Simulation summary

ordered Hg0.25Cd0.75S0.5Se0.5 [Pmm2, no. 25] by DFT (r2SCAN) -> crystal density 5.774 g/cm3, average distance from each atom to its closest neighbor 2.585 Å, length of lattice vector a 4.263 Å, lattice parameter b 4.265 Å, cell length c 12.02 Å, avg. NN distance at the Cd site (4 neighbors) 2.604 Å
ordered PbSe0.5Te0.5 [Imma, no. 74] by DFT (PBEsol) -> crystal density 8.396 g/cm3, average distance from each atom to its closest neighbor 3.096 Å, length of lattice vector a 8.862 Å, lattice parameter b 12.52 Å, cell length c 8.853 Å
ordered Cd0.5Hg0.5Te [P4/mmm, no. 123] by DFT (PBEsol) -> crystal density 8.700 g/cm3, average distance from each atom to its closest neighbor 3.000 Å, length of lattice vector a 4.251 Å, cell length c 6.000 Å, avg. NN distance at the Hg site (6 neighbors) 3.004 Å
alpha-Bi by DFT (PBE) -> crystal density 9.427 g/cm3, average distance from each atom to its closest neighbor 3.108 Å, length of lattice vector a 4.586 Å, cell length c 12.13 Å, minimum nearest-neighbour distance for Bi 3.108 Å [experimental value: density 9.8 g/cm³ (rhombohedral, 298 K), a = 4.546, c = 11.862 Å (hexagonal axes, 298 K, asymmetric X-ray film method)]
Ta2NbVSi2 [P3m1] by DFT (PBE) -> crystal density 9.188 g/cm3, average distance from each atom to its closest neighbor 2.528 Å, length of lattice vector a 3.291 Å, cell length c 21.65 Å, avg. NN distance at the Si site (6 neighbors) 2.541 Å
LiV2O5 [Pmmn, no. 59] by DFT (r2SCAN) -> crystal density 3.412 g/cm3, average distance from each atom to its closest neighbor 1.777 Å, length of lattice vector a 3.571 Å, lattice parameter b 11.26 Å, cell length c 4.570 Å, avg. NN distance at the Li site (8 neighbors) 2.423 Å
B4PAsSb2 [Pm, no. 6] by DFT (PBE) -> crystal density 5.279 g/cm3, average distance from each atom to its closest neighbor 2.069 Å, length of lattice vector a 4.970 Å, lattice parameter b 3.518 Å, cell length c 7.065 Å, cell angle beta (conventional cell) 90.06 °
CsCl-type AgZn by DFT (PBEsol) -> crystal density 9.486 g/cm3, average distance from each atom to its closest neighbor 2.701 Å, length of lattice vector a 3.118 Å, minimum nearest-neighbour distance for Ag 2.701 Å [experimental value: a = 3.16 Å (β', cP2)]
AgPd2Ge [Fm-3m] by DFT (PBEsol) -> crystal density 10.83 g/cm3, average distance from each atom to its closest neighbor 2.696 Å, length of lattice vector a 6.226 Å, avg. NN distance at the Ag site (8 neighbors) 2.696 Å
AlNbO4 [P-4m2, no. 115] by DFT (r2SCAN) -> crystal density 5.183 g/cm3, average distance from each atom to its closest neighbor 1.896 Å, length of lattice vector a 3.379 Å, cell length c 5.159 Å, avg. NN distance at the Al site (4 neighbors) 1.896 Å
TaNb2C3 [P-6m2, no. 187] by DFT (PBE) -> crystal density 9.588 g/cm3, average distance from each atom to its closest neighbor 2.273 Å, length of lattice vector a 3.054 Å, cell length c 8.635 Å, avg. NN distance at the C site (6 neighbors) 2.276 Å
Ba2HfO4 [I4/mmm, no. 139] by DFT (PBEsol) (remark: doubtful) -> crystal density 7.441 g/cm3
BaCO3 [Pnma] by DFT (PBE) -> crystal density 3.760 g/cm3, average distance from each atom to its closest neighbor 1.578 Å, length of lattice vector a 7.678 Å, lattice parameter b 9.517 Å, cell length c 4.770 Å, avg. NN distance at the Ba site (6 neighbors) 2.736 Å [experimental value: density 4.31 g/cm³ (witherite, listed as specific gravity), a = 6.428, b = 5.316, c = 8.892 Å (diffraction, on the paper's own axes)]
Mg2SnO4 [Pbam, no. 55] by DFT (PBEsol) -> crystal density 4.919 g/cm3, average distance from each atom to its closest neighbor 2.035 Å, length of lattice vector a 5.168 Å, lattice parameter b 9.826 Å, cell length c 3.076 Å, avg. NN distance at the Mg site (6 neighbors) 2.143 Å [experimental value: Mg2SnO4 (spinel, Fd-3m): density 4.864 g/cm³ (X-ray density)]
PdGa2Si2 [P-3m1] by DFT-LDA -> crystal density 5.963 g/cm3, average distance from each atom to its closest neighbor 2.457 Å, length of lattice vector a 3.632 Å, cell length c 7.363 Å, avg. NN distance at the Ga site (7 neighbors) 2.652 Å
TaReTe4 [P-6m2, no. 187] by rev-vdW-DF2 -> crystal density 9.305 g/cm3, average distance from each atom to its closest neighbor 2.753 Å, length of lattice vector a 3.657 Å, cell length c 13.52 Å, avg. NN distance at the Te site (3 neighbors) 2.753 Å